formula & symmetry & system & functional & result & experimental value \\
\hline
orthorhombic CaGa2B2O7 & Cmcm & - & r²SCAN & electronic permittivity by r2SCAN 3.05 & - \\
ZrTc2 & P63/mmc & - & r²SCAN & net magnetic moment 0.00 μB per atom & - \\
cubic Ba2NiWO6 & Fm-3m & ion: O, by: vacancy, directions: 3 & r2SCAN (on a learned potential's structures, which DFT didn't relax again where its forces were small, with any size correction from that potential's own relaxations) & migration barrier for O by vacancies in all three directions 1.67 eV & - \\
rhombohedral NiPt7N16 & R-3 & - & r²SCAN & bulk modulus 305 GPa & - \\
orthorhombic Li2MgSiSe4 & Pmn21 & - & r2SCAN+rVV10 & volume 23.3 Å³ per atom & - \\
monoclinic Sr2SiTe2Se2 & P21/m & - & the study of doping limits (r2SCAN, against HSE06's band edges) & n-type doping limit below the conduction-band bottom 0.888 eV & - \\
tetragonal Hg4MnAl2Te8 & I-4m2 & - & r2SCAN+rVV10 & elongation of the equilibrium shape 1; flatness of the equilibrium shape 1.012; share of the equilibrium shape on its main form of face 39 %; mean surface energy of the equilibrium shape 0.34 J/m²; formation energy of a 5 nm particle -0.254 eV per atom; sphericity of the equilibrium shape 0.93 & - \\
trigonal SrGe2 & P-3m1 & - & r²SCAN & volume 25.4 Å³ per atom & volume 25.11 Å³/atom (diffraction) \\